{"formula": "rhombohedral Ga2SeS", "sg": "R3m, rhombohedral", "case": "neutral vacancy on the sulfur sublattice, supercell size: 28 atoms", "xc": "r2SCAN+D3(BJ)", "mean outward relaxation of the nearest neighbours around the defect [angstrom]": -0.215, "max. displacement of host atoms [angstrom]": 0.245}
{"formula": "orthorhombic yttrium dicarbide", "sg": "Fmmm, orthorhombic", "xc": "MS-PBEl", "electronic DOS in a window of about ±0.4 eV centered on the Fermi energy [states/eV per atom]": 0.258}
{"formula": "rhombohedral nickel(II) oxide", "sg": "R-3m, rhombohedral", "xc": "DD-RSH-CAM", "computed maximum gap around the Fermi energy [eV]": 4.719, "computed energy of the lowest unoccupied state relative to the highest occupied state [eV]": 4.719, "maximum site-projected spin moment [μB]": 1.802, "experiment": "band gap = 4.0 eV (powder, O K-edge x-ray emission and absorption), ordered moment = 2 μB (rhombohedral, for Ni, neutron diffraction)"}
{"formula": "tetragonal TiTa2Ru4Al(110)", "sg": "P4/mmm, tetragonal", "case": "slab thickness = 4.4 Å", "xc": "HSEsol", "computed band gap [eV]": 0.0}
{"formula": "orthorhombic YCu2Zn(100)", "sg": "Pnma, orthorhombic", "case": "slab thickness = 3.4 Å", "xc": "PBEsol", "WF [eV]": 3.7}
{"formula": "monoclinic AlSCl", "sg": "P21/m, monoclinic", "case": "neutral hydrogen at an interstitial site, supercell size: 48 atoms", "xc": "LDA", "remark": "doubtful", "total magnetic moment per cell [μB]": 0.001, "maximum site-projected spin moment [μB]": 0.000}
{"formula": "Co", "sg": "Fm-3m", "xc": "PBEsol", "electronic DOS in a window of about ±0.4 eV centered on the Fermi energy [states/eV per atom]": 1.141, "spin polarization near EF [%]": -59.91, "maximum site-projected spin moment [μB]": 1.644, "experiment": "Co (cubic close-packed (fcc), nanocrystalline, Fm-3m): ordered moment = 1.8 μB (film, 21.6 nm, for Co, 300 K, SQUID magnetometry)"}
{"formula": "monoclinic Ru3CuAl6", "sg": "C2, monoclinic", "case": "copper-site iron, 1/4 substitution", "xc": "HISS", "electronic DOS in a window of about ±0.4 eV centered on the Fermi energy [states/eV per atom]": 0.218}
{"formula": "orthorhombic RuIrCo2Zn12", "sg": "Fmm2, orthorhombic", "xc": "HSE06", "electronic DOS in a window of about ±0.4 eV centered on the Fermi energy [states/eV per atom]": 0.329}
{"formula": "trigonal In2PSb", "sg": "P-3m1, trigonal", "xc": "r2SCAN+D3(BJ)", "formation energy from the elements [eV atom⁻¹]": -0.1}
{"formula": "stannite CZGS", "sg": "I-42m, tetragonal", "case": "sulfur-site oxygen, 1/16 substitution", "xc": "r2SCAN", "unit-cell parameter a [angstrom]": 5.240, "unit-cell parameter c [angstrom]": 10.53, "⟨d⟩ from the doped site to its 4 NNs [angstrom]": 2.100, "volume change per atom [%]": -2.437}
{"formula": "tetragonal Cs2PdH2", "sg": "I4/mmm, tetragonal", "case": "neutral vacancy on the palladium sublattice, 25-atom supercell, elemental reference states", "xc": "r2SCAN+D3(BJ)-ATM", "formation enthalpy [eV]": 0.9}
{"formula": "Ti4InC2P", "sg": "P-6m2", "case": "(11-20) surface, 7.8 Å film", "xc": "r2SCAN+SOC", "computed band gap [eV]": 0.0}
{"formula": "AlSiO3", "case": "(10-10) film, about 8 Å thick (on the ordered crystal's own axes), with Se for the outermost O", "xc": "rVV10", "computed smallest direct gap [eV]": 2.592}
{"formula": "stannite-type Cu2CdSnTe4", "case": "cadmium-site manganese, 1/4 substitution", "xc": "r2SCAN", "substitution energy E_sub [eV]": 0.0}
{"formula": "orthorhombic InGaAl2N4", "sg": "Amm2, orthorhombic", "case": "neutral vacancy on the gallium sublattice, 32-atom supercell, elemental reference states", "xc": "HSE06", "remark": "doubtful: it includes the strain energy of another functional's geometry", "formation enthalpy [eV]": 7.3}
{"formula": "tetragonal Sc4AgZn5", "sg": "P4/mmm, tetragonal", "case": "neutral hydrogen at an interstitial site, supercell size: 40 atoms", "xc": "r2SCAN", "electronic DOS in a window of about ±0.4 eV centered on the Fermi energy [states/eV per atom]": 0.574}
{"formula": "monoclinic Ca4Zn3Cu3Al2", "sg": "Pm, monoclinic", "xc": "OFR2", "remark": "doubtful: it includes the strain energy of another functional's geometry", "energy relative to the composition-weighted average of Ca2Zn3Al and Ca2Cu3Al in their P63/mmc forms [meV/atom]": -1.443}
{"formula": "hexagonal Ni2Cu3Al3", "sg": "P-62m, hexagonal", "xc": "r2SCAN+SOC", "electronic DOS in a window of about ±0.4 eV centered on the Fermi energy [states/eV per atom]": 0.292}
{"formula": "rhombohedral Cd4ZnSTe4(11-20)", "sg": "R3m, rhombohedral", "case": "slab thickness = 4.4 Å", "xc": "LDA", "remark": "doubtful: it includes the strain energy of another functional's geometry", "γ_surf [J/m^2]": 0.4}
{"formula": "CuSn4", "sg": "P4/nbm", "case": "(100) surface, 6.3 Å film", "xc": "LDA", "computed band gap [eV]": 0.0}
{"formula": "tetragonal V5Mo3", "sg": "P4/mmm, tetragonal", "case": "molybdenum-site hafnium (site 2 of 2), 1/12 substitution", "xc": "HSE06", "substitution energy E_sub [eV]": 1.4}
{"formula": "trigonal Zr3PtPd2Al3", "sg": "P31m, trigonal", "case": "palladium-site copper, 1/6 substitution", "xc": "r2SCAN", "electronic DOS in a window of about ±0.4 eV centered on the Fermi energy [states/eV per atom]": 0.627}
{"formula": "Mg2HgZn2Te5", "sg": "Imm2", "case": "(100) surface, 8.9 Å film", "xc": "SOGGA", "IP [eV]": 5.3}
{"formula": "IrAsTe", "sg": "Pca21", "case": "(010) surface, 12.3 Å film", "xc": "HSE06", "computed smallest direct gap [eV]": 1.222}
{"formula": "rhombohedral HfTeH2(11-20)", "sg": "R3m, rhombohedral", "case": "slab thickness = 7.1 Å", "xc": "LAK", "electron affinity (EA) [eV]": 3.8}
{"formula": "orthorhombic La2AgSi3", "sg": "Fmmm, orthorhombic", "case": "lanthanum-site lutetium (next to 4 Ag and 8 Si), 1/8 substitution", "xc": "r2SCAN", "electronic DOS in a window of about ±0.4 eV centered on the Fermi energy [states/eV per atom]": 0.365}
{"formula": "tetragonal Pd2MnTe4", "sg": "I41/amd, tetragonal", "xc": "BEEF-vdW", "electronic DOS in a window of about ±0.4 eV centered on the Fermi energy [states/eV per atom]": 0.664, "spin polarization near EF [%]": -12.72, "maximum site-projected spin moment [μB]": 3.113}
{"formula": "tetragonal Nb5W4", "sg": "I4/mmm, tetragonal", "xc": "PBEsol", "computed band gap [eV]": 0.0}
{"formula": "triclinic CdMgZn3O5", "sg": "P1, triclinic", "xc": "PBEsol", "formation energy from the elements [eV atom⁻¹]": -1.6}
{"formula": "tetragonal YAu2Al2(100)", "sg": "I4/mmm, tetragonal", "case": "slab thickness = 4.1 Å", "xc": "PBEsol", "computed band gap [eV]": 0.0}
{"formula": "Nb5Ir4Rh", "sg": "P4/mmm", "case": "Pt substituting for Rh, 1 in 4", "xc": "vdW-DF3-opt1", "substitution energy E_sub [eV]": -0.6}